formula; space group; case; method; work function [eV]; lab value
(11-20) trigonal Ni2Ga2Al surface; P-3m1; slab thickness = 8.0 Å; HISS+SOC; 4.86; -
linzhiite (FeSi2); -; (101) surface plane, slab thickness = 4.8 Å; SG4; 4.50; FeSi2 (Cmce): work function = 4.7 eV (film, ultraviolet photoelectron spectroscopy)
AgSbSe; Pnma; (010) surface, 10.7 Å film; PBEsol; 4.78; -
PdAu4In; -; (100)-oriented film, ≈9-Å-thick layer, indices in the ordered crystal's lattice basis; PBEsol; 5.09; -